TiW2 (P6_3/mmc, hexagonal) was studied in PET-OMat-S (machine-learned potential), where its V/N equals 17.4 Å³/atom.
TaTiWMo5 (I4mm, tetragonal) was studied in r2SCAN, where its formation energy equals -0.13 eV per atom.
strontium hafnium selenide (Cmcm, orthorhombic) was studied in r2SCAN, where its V/N equals 26.8 Å³/atom.
VPt7 (Fm-3m, cubic) (8 GPa) was studied in optPBE-vdW, where its density of states within about 0.2 eV of the Fermi energy equals 1.459 states/eV per atom, its spin polarisation in the vicinity of the Fermi level equals 27.79 % and its largest on-site spin moment equals 1.405 μ_B.
Within MACE-MPA-0 (machine-learned potential), BaV4O6 (P4/mmm, tetragonal) is found to have a V/N of 12.7 Å³/atom.
Within HSE06, Rb2KAs (P6_3/mmc, hexagonal) (-0.5% (0001) biaxial strain) is found to have a V/N of 40.8 Å³/atom.
Within HISS, AgSnZnMnSe4 (C2) (spins parallel) is found to have a magnetic moment per atom of 0.51 μ_B/atom.
CrPd2Ag (P4/mmm, tetragonal) (16 GPa) was studied in PBEsol+SOC, where its magnetic moment per atom equals 0.82 μ_B/atom.
Within HSE06+D3, fluorine (R-3m, rhombohedral) (8 GPa) (remark: doubtful: two programs disagree under rVV10) is found to have a computed bandgap of 5.29 eV.
Cs2Cu2CrTe4 (C2/m, monoclinic) was studied in PBEsol, where its formation energy equals -0.45 eV per atom.
Within PBEsol, bismuth sulfide (R-3m, rhombohedral) is found to have a V/N of 23.3 Å³/atom. Experiment gives Bi2S3 (Pnma) a volume of 25.35 Å³/atom (diffraction).
Sr3Bi2Se4Te2 (R-3m) was studied in rVV10, where its directionally averaged hole effective mass (harmonic mean) equals 0.623 m0, its modulus of rigidity (Hill average) equals 22.47 GPa, its isotropic Young's modulus in the Voigt–Reuss–Hill (VRH) scheme equals 56.30 GPa, its C11 equals 73.67 GPa and its C12 equals 20.75 GPa.
Within HSE06, InGa3BP5 (R3m, rhombohedral) (-0.75% (11-20) biaxial strain) is found to have an out-of-plane strain ε_⊥ for the (11-20) orientation of 0.435 %.
Within HSE06+BSE, silica (Cc, monoclinic) (ε_biax = +1.5% in the (001) plane, all other strains zero) is found to have an electron–hole binding energy of the lowest direct excitonic state of 1.453 eV and a RI at 589 nm (incl. excitons) of 1.543. As measured, unstrained SiO2 (tridymite, Cc) has a refractive index of 1.47 (at 589 nm, average over directions). As measured, unstrained SiO2 (α-quartz, P3121) has an exciton binding energy of 0.6 eV (single crystal, approximate, absorption edge minus first exciton peak).
Within HSE06, disodium cyanamide (C2/m, monoclinic) (-1% (001) biaxial strain) is found to have an electron effective mass m* of 0.63 m0.
C2H3As (Cmc2_1, orthorhombic) was studied in HSE06+BSE, where its electron–hole binding energy of the lowest direct excitonic state equals 2.210 eV and its first bright exciton energy E_X equals 3.462 eV.
Within PBEsol, Sr4Ti3O10 (I4/mmm, tetragonal) (6 GPa) is found to have an electron effective mass m* of 0.57 m0.
Within r2SCAN, CrMo2C2 (R-3m, rhombohedral) (constrained to the VMo2C2 lattice) is found to have a magnetic moment per atom of 0.37 μ_B/atom.
Y2GaAl4Si (Amm2, orthorhombic) (ε_biax = +1.5% in the (001) plane, all other strains zero) was studied in HSE06, where its computed bandgap equals 0.00 eV.
ordered Ta0.75Nb0.25Mo (P4/mmm, tetragonal) was studied in PET-OMat-S (machine-learned potential) (remark: without LO-TO splitting), where its highest optical phonon frequency at Γ equals 238 cm^-1.
LiHg2TlS4 (I-42m) was studied in HSE06, where its computed min. direct gap equals 1.368 eV.
BaZrTi2O7 (C2) was studied in HSE06, where its V/N equals 15.3 Å³/atom.
CuAlOSe (P4/nmm) was studied in TPSS, where its density of states within about 0.2 eV of the Fermi energy equals 0.227 states/eV per atom.
SrPd2Si2 (P4/nmm) was studied in PBEsol, where its density of states within about 0.2 eV of the Fermi energy equals 0.457 states/eV per atom.